First-principles data

Within DFT (LDA), CoTi2Al (R3m) is found to have a density of states within about 0.2 eV of the Fermi energy of 1.029 states/eV per atom, an average Fermi velocity of 1.873 10⁵ m/s and a max. atomic spin moment ms of 0.068 μB. Within MACE-MPA-0 (machine-learned potential), Y3ErNi4Sb4 (P-43m) is found to have a volume per atom of 22 A^3/atom. Cd2ZnTe3 (Cm) (Cm-ordered) was studied in PET-MAD-S 1.6+D3(BJ) (machine-learned potential), where its bulk modulus B equals 43 GPa. Within DFT (LDA), Sr2TiPbO6 (P4/mmm) is found to have a CBM effective mass of 0.19 mₑ. ReRu (R-3m) was studied in DFT (LDA) (remark: doubtful: it includes the strain energy of another functional's geometry), where its structural energy difference relative to the P3m1 form equals 118.2 meV per atom. Within PET-OMat-S (machine-learned potential), Ni3Sn3Sb (Cm) (+1.5% biaxial strain parallel to (100)) is found to have a volume per atom of 19 A^3/atom. Al3P2As (P3m1) was studied in DFT-PBEsol, where its volume per atom equals 21 A^3/atom. Pb3SnO (Pm-3m) was studied in optB88-vdW (remark: without LO-TO splitting), where its highest-frequency Γ mode without LO–TO splitting equals 129 1/cm. Sc2InN3 (P4/mmm) (ε_[001] = +1.5%, uniaxial) was studied in MACE-MPA-0 (machine-learned potential), where its lowest q = 0 optical phonon frequency ν_opt (minus sign if imaginary) equals 87.22 1/cm. A 2D sheet of Bi5SbTe9 (biaxially strained in plane by +1%) was studied in DFT-PBEsol, where its ionisation energy equals 5.3 eV. Experimentally, PbTe (rocksalt, Fm-3m) has a smallest direct gap of 0.32 eV (300 K). zinc-blende PbTe was studied in B3PW91, where its computed minimum direct energy gap equals 1.765 eV. Within PET-OMat-S (machine-learned potential), IrCo (R-3m) (ε_[11-20] = +1.6%, uniaxial) (remark: not the ground state) is found to have an elastic strain energy of 3.795 meV per atom and a σ (uniaxial, tension positive) of 5.745 GPa. Mn2CoNi (Pmmm) (at 8 GPa) was studied in DFT (r2SCAN), where its density of states within about 0.4 eV of the Fermi energy equals 0.848 states/eV per atom, its spin polarisation near the Fermi level equals -43.27 % and its max. atomic spin moment ms equals 3.293 μB. Within MACE-MPA-0 (machine-learned potential), Ti2SO (Imm2) (+1% uniaxial strain along [100]) is found to have an elastic strain energy of 0.899 meV per atom and a σ (uniaxial, tension positive) of 2.118 GPa. β-SiC (+3% equibiaxial strain in (001), other strain components zero) was studied in DFT-PBE, where its average nearest-neighbour interatomic distance equals 1.938 Å, its shortest center-to-vertex distance in the Si coordination polyhedron equals 1.938 Å and its longest Si–neighbour distance in the first coordination sphere equals 1.938 Å. Within DFT (LDA), ScInN2 (P4/mmm) (ε_[001] = -0.5%, uniaxial) is found to have a volume per atom of 12 A^3/atom. GaAlAsSb (R3m) was studied in PBE+D4, where its volume per atom equals 26 A^3/atom. Ca3Cu2O4Cl2 (I4/mmm) (-0.5% biaxial strain parallel to (001)) was studied in DFT-PBEsol, where its elastic strain energy equals 0.645 meV per atom and its average in-plane normal stress (+ tensile, − compressive) equals -1.535 GPa. Within rev-vdW-DF2, eta2-AlCu (+2.4% biaxial strain parallel to (001)) is found to have a density of states within about 0.2 eV of the Fermi energy of 0.213 states/eV per atom. Experimentally, Si0.5Ge0.5 (diamond-type random alloy, Fd-3m) has a highest zone-centre phonon of 490 cm⁻¹ (film, 300 K, Raman scattering). SiGe (I-4m2) was studied in DFT-PBE (remark: without LO-TO splitting), where its highest-frequency Γ mode without LO–TO splitting equals 461 1/cm. Experimentally, AlN (P63mc) has a band gap of 6.2 eV (wurtzite, 300 K, direct). wurtzite AlN (P63mc) was studied in GW (G0W0 from PBE), where its computed energy band gap equals 5.8 eV. Within MACE-MPA-0 (machine-learned potential), YSc4InN6 (Amm2) (+2.4% equibiaxial strain in (001), other strain components zero) is found to have an elastic strain energy of 15.47 meV per atom and an average in-plane normal stress (+ tensile, − compressive) of 6.794 GPa. Within PBEsol+D3(BJ), 2H delafossite AgAlO2 (+1.5% equibiaxial strain in (0001), other strain components zero) is found to have a computed minimum direct energy gap of 2.612 eV. Within WC, cubic perovskite MgTiO3 is found to have a lowest q = 0 optical phonon frequency ν_opt (minus sign if imaginary) of -247.7 1/cm.